Formula  Symmetry  System  Method  Remark  Volume [Å³/atom]  expt.
hexagonal caesium magnesium chloride  P6_3/mmc  -  PET-MAD-S 1.6+D3(BJ) (machine-learned potential)  -  27.6  -
tetragonal tantalum(V) oxide (Ta2O5)  I4/mmm  under an applied pressure of 7.5 GPa  DFT (PBE)  -  17.9  Ta2O5 (Pmmm) at ambient pressure: volume = 12.73 Å³/atom (diffraction)
tetragonal Br2CsIPb  P4/mmm  -0.8% biaxial strain parallel to (100)  PBE+D3  -  44.6  -
rhombohedral As2Pb4S5Te2  R-3m  -  DFT-LDA  -  24.9  -
monoclinic AlGa4InN6  Cm  -  DFT (PBE)  -  12.2  -
Ti3NbN4  P4/mmm  +1.2% uniaxial strain along [110]  GFN1-xTB (tight binding)  -  8.6  -
tetragonal AsBeLi  P4/nmm  -  WC  -  14.2  volume = 14.57 Å³/atom (diffraction)
half-Heusler titanium nickel stannide  -  +1.5% biaxial strain parallel to (001)  SevenNet-0+D3(BJ) (machine-learned potential)  -  17.1  unstrained TiNiSn (F-43m): volume = 17.44 Å³/atom (diffraction)
EuCd2Ag3  Cmmm  -  DFT (PBEsol)  -  21.5  -
tetragonal AlGaHf4  P4/nbm  -  PET-MAD-S 1.6 (machine-learned potential)  -  19.9  -
trigonal CCr4Mo4N7  P3m1  +2% biaxial strain parallel to (0001)  DFT (PBE)  doubtful  9.4  -
H-phase AlNTi2  -  -0.8% biaxial strain parallel to (0001)  DFT (PBE)  -  13.1  -